Simulation summary

compound, symmetry, system, method, remark, result, experimental value
CdO5SiSn, C2/c, -, r2SCAN, without LO-TO splitting, highest zone-center phonon 958 cm⁻¹, -
hexagonal molybdenum phosphide, -, -, r2SCAN, -, density of states within about 0.4 eV of the Fermi level 0.392 states/eV per atom; shear modulus (Hill average) 145.4 GPa; Young's modulus (Hill average) 360.3 GPa; elastic constant C11 364.8 GPa; elastic constant C12 125.1 GPa; elastic constant C13 152.2 GPa, -
TiNi2, Fd-3m, -, WC, -, formation energy -0.38 eV per atom, -
HfSn2Te6, P-3m1, -1% biaxial strain in the (0001) plane, HSE06+D3(BJ), -, volume 29.2 Å³ per atom, -
AsKLi2, R-3m, -, r2SCAN, -, hole mass (harmonic mean over directions) 0.405 m_e, -
CuNi4Rh3, P4/mmm, -, BLYP, -, density of states within about 0.2 eV of the Fermi level 1.683 states/eV per atom; spin polarisation near the Fermi level -12.77 %; largest spin moment on one atom 0.359 μB, -
PtSiTi, F-43m, +2% biaxial strain in the (110) plane, PBEsol on HSE06 bands + SOC, -, "hole mobility at 300 K (mean over directions) 114.5 cm²/(V s); hole mobility at 300 K (in the strained plane, on average) 72.82 cm²/(V s); hole mobility at 300 K (normal to the strained plane) 197.8 cm²/(V s)", -
La2PSe, R-3m, -, PET-OMAD-S (machine-learned potential), -, formation energy -1.73 eV per atom, -
rhombohedral KNbO3, R3m, +2% biaxial strain in the (0001) plane, LAK, -, volume 14.0 Å³ per atom, unstrained KNbO3 (P4mm): volume = 12.98 Å³/atom (diffraction)
BiCuSeO, P4/nmm, -, r2SCAN, -, volume 17.3 Å³ per atom, -
P2RuW, P63/mmc, -, PET-OMat-S (machine-learned potential), -, elastic constant C44 153.5 GPa; Poisson's ratio (Hill average) 0.379; longitudinal speed of sound in a polycrystal 5.358 km/s; transverse speed of sound in a polycrystal 2.369 km/s; elastic Debye temperature 327.0 K, -
Bi2O4Sr, C2/m, -0.75% biaxial strain in the (100) plane, r2SCAN+D3(BJ), -, lowest optical phonon at the zone centre (negative if imaginary) 35.74 cm⁻¹, -